First-principles data

trigonal CsBa2Au5Sn [No. 156], (0001) surface, alternative slab cut / PBE / surface energy γ 0.34 J m-2
Si supercell with 1 Si removed and 2 C and 1 Ni inserted (structure 804081) / our DFT code (PBEsol) / energy relative to the starting structure -0.72 eV
orthorhombic LaYSe3 [No. 62] / HSE06 / computed bandgap 2.07 eV
orthorhombic Y2AsO2 [No. 64] / HSE06 / computed bandgap 1.17 eV
orthorhombic CdSeO4 [No. 31] / HSE06 / computed bandgap 4.21 eV
orthorhombic Ta3N5, (110) surface / r2SCAN+rVV10 / ionization potential 5.73 eV [experimental value: Ta3N5 (orthorhombic, Cmcm): ionisation energy 6.2 eV (nanostructure, UPS)]
tetragonal ZrCuSi2 [No. 129], neutral vacant copper site (Va_{Cu}) / r2SCAN / change in net magnetic moment per vacancy 0.00 Bohr magnetons
tetragonal LiLuO2 [No. 141] / HSE06 / computed direct band gap 5.92 eV
tetragonal K4NaAlO4 [No. 82] / PBE / cell volume per atom 18.4 Å³/atom
Ti–Si–GaAs(110) junction with 3 atomic planes of Si / our DFT code (r2SCAN) / ΦBn 0.724 eV
La2Rh3Si5 [Ibam] / r2SCAN / computed bandgap 0.00 eV [experimental value: band gap 0 eV (oI40 (Co3Si5U2 type), a metal, no gap)]
tetragonal ThSnS4 [No. 88] / r2SCAN+rVV10 / cell volume per atom 24.0 Å³/atom
K2PtCl6-type Tl2ZrCl6 / HSE06 / computed bandgap 4.52 eV
orthorhombic NaGe2N3 [No. 36] / HSE06 / computed bandgap 0.77 eV
cubic Ca2OsH6 [No. 225] / r2SCAN with spin-orbit coupling / split-off energy Δ0 at the VBM in r²SCAN 0.461 eV / valence-band-edge spin splitting calculated with r²SCAN 0.000 meV / valence-band-edge Rashba constant calculated with r²SCAN 0.00 eV Å / CBM spin splitting (r2SCAN) 0.000 meV / Rashba parameter at the conduction band minimum (r2SCAN) 0.00 eV Å
hexagonal Ti2W2Al2C5 [No. 187] / PBEsol / E_form -0.43 eV per atom
LaY2Cu3Si3 [P-6m2] / r2SCAN / cell volume per atom 19.5 Å³/atom
tetragonal Ba3GeO5 [No. 130], start: r²SCAN / GW (G0W0 from r2SCAN) / computed bandgap 5.32 eV
orthorhombic AlTaO4 [No. 65] / HSE06 / computed direct band gap 3.49 eV
Sr3Ga2O5Se [P4/mmm] / r2SCAN / hydrogenic donor binding energy 13.87 meV / donor Bohr radius 28.7 Å / static relative permittivity εr screening a point charge 18.0
calcite-type ScBO3 / DD-r2SCANH / computed bandgap 7.77 eV
CdTe doped to 10^17 atoms/cm³ with phosphorus and to 10^17.5 atoms/cm³ with sulfur (grown at 900 °C, anion share 0.1) / VASP (PBEsol with hybrid band edges) / log₁₀ of the free-hole density nh in cm⁻³ 16.79 / compensating charge density (log10 of the value in cm⁻³) 16.56 / supersaturation Δμ -0.757 eV
stillwellite-type CaBPO5 / r2SCAN / computed direct band gap 6.22 eV
tetragonal BaSrCu4O4 [No. 119] / HSE06 / computed bandgap 2.83 eV
tetragonal ZrPdAu [No. 107] / r2SCAN+rVV10 / E_form -0.80 eV per atom
B1 AgBr / r2SCAN / bulk modulus K 45 GPa [experimental value: bulk modulus 40.7 GPa (298 K, adiabatic)]
monoclinic TlTeF5 [No. 11] / DD-r2SCANH with spin-orbit coupling / computed bandgap 7.93 eV
Au/Pd(100) (ε = −2%, T = 350 K, F = 0.5 ML/s) / VASP (PBE) / E_diff (terrace) 0.552 eV / Ea for step descent 0.488 eV / log10 of the island density in cm⁻² 12.59 / uncovered fraction of the seed surface after depositing 1 ML 4.29 % / atoms incorporated in the seed via site exchange 0.0 %
tetragonal MnCuAs [P4/nmm] / r2SCAN / largest atom-resolved magnetic moment 3.97 Bohr magnetons / magnetization 0.00 T / magnitude of the spin polarization at the Fermi level 0.0 % / E(lowest non-FM order) − E(FM) -155 meV per magnetic atom [experimental value: MnCuAs (tetragonal Cu2Sb type, P4/nmm): ordered moment 3.6 μB (film, for Mn, 300 K, neutron diffraction)]
tetragonal NaLuO2 [No. 141] / r2SCAN / mass density 7.52 g/cm3 / energy above the lowest-energy combination of other phases 15 meV per atom / cohesive energy per atom 5.82 eV per atom
cubic BaLaMnH6 [No. 216] / r2SCAN / E_form -0.50 eV per atom
LaSF [P4/nmm] / r2SCAN+rVV10 / mass density 5.57 g/cm3 / energy above the lowest-energy combination of other phases -49 meV per atom / cohesive energy per atom 6.23 eV per atom [experimental value: density 5.54 g/cm³ (tetragonal PbFCl type, 298 K, directly measured, not X-ray)]